Computed values

1. cubic CaCu₃O₁₂Os₄ (space group No. 204): MACE-MPA-0 (machine-learned potential) E_f -1.14 eV per atom
2. cubic La₃Pb (space group No. 221): DFT (PBEsol) B0 46 GPa
3. YSc2In2N5 (space group Immm): r2SCAN meta-GGA frequency of the lowest Γ-point optical mode (negative values denote imaginary frequencies) 99.61 1/cm, mean high-frequency relative permittivity 8.698, long-wavelength index of refraction (isotropic average) 2.949
4. rhombohedral AlBi₂MnO₆ (space group No. 146): MACE-MPA-0 (machine-learned potential) average volume per atom 12.4 Å^3/atom
5. B27 iron monoboride, +2.4% biaxial strain parallel to (100), zero out-of-plane strain: DFT (PBE) calculated E_gap 0.00 eV; vs experiment: unstrained FeB (Pnma): band gap 0 eV (a metal, no gap)
6. cubic LaZn (space group No. 221): MACE-MPA-0 (machine-learned potential) G_VRH 21.90 GPa, Hill-averaged Young's modulus 56.32 GPa, elastic stiffness c11 61.24 GPa, elastic stiffness c12 35.02 GPa, elastic stiffness c44 30.89 GPa, isotropic Poisson ratio (VRH) 0.285
7. rhombohedral LiS₂Sc (space group No. 166), -3% biaxial strain parallel to (0001), zero out-of-plane strain: PET-OMAD-S+D3(BJ) (machine-learned potential) frequency of the lowest Γ-point optical mode (negative values denote imaginary frequencies) 232.1 1/cm
8. monoclinic AlN₅Sc₄ (space group No. 12), ε_biax = +1% in the (010) plane: PET-OMat-S (machine-learned potential) E_strain 3.002 meV/atom, avg. in-plane stress (+ = tension) 4.339 GPa
9. PtTe (space group R-3m), -1% biaxial strain in the (0001) plane: PBE+D3(BJ) (0001) out-of-plane strain 1.246 %
10. hexagonal MgNi₄Si (space group No. 187): DFT (PBE) E_f -0.24 eV per atom
11. rock-salt TiC (space group Fm-3m), +3% biaxial strain in the (111) plane: MEAM (force field) average volume per atom 11.2 Å^3/atom; vs experiment: unstrained TiC (Fm-3m): volume 10.13 Å³/atom (diffraction)
12. trigonal PSbZn₃ (space group No. 156), at a pressure of 2 GPa: MACE-MPA-0 (machine-learned potential) average volume per atom 19.3 Å^3/atom